| Compound | Space group | Case | Method | Remark | Result | experimental value |
|---|---|---|---|---|---|---|
| Y3Sn7 | Cmmm | neutral Sn vacancy (site 1 of 4), 30-atom cell, Y-rich | DFT-LDA | doubtful: it includes the strain energy of another functional's geometry | E_form 0.03 eV | - |
| hcp ruthenium | P63/mmc, no. 194 | - | DFT (PBEsol) | - | lattice parameter a 2.690 Å; lattice parameter c 4.251 Å | a = 2.706, c = 4.282 Å (polycrystal, X-ray diffraction) |